First-principles data

PET-OMAD-S (machine-learned potential) run on Cu3Ta5 (P4/mmm) (remark: without LO-TO splitting) finished: highest optical phonon frequency at Γ = 215 cm⁻¹
MACE-MPA-0 (machine-learned potential) run on CsCl-type barium monosulfide, at 3 gigapascals finished: cell volume per atom = 27 Å³ per atom [experimental value: BaS (Fm-3m) at ambient pressure: volume = 32.58 Å³/atom (diffraction)]
GGA-PBEsol run on Hg5STe4 (Imm2), (010) biaxial strain, ε = +2% finished: E_strained − E_unstrained = 5.623 meV atom⁻¹, mean biaxial stress (tension positive) = 1.359 GPa
GGA-PBEsol run on B2GaIn2N5 (Cm) finished: me* = 0.22 mₑ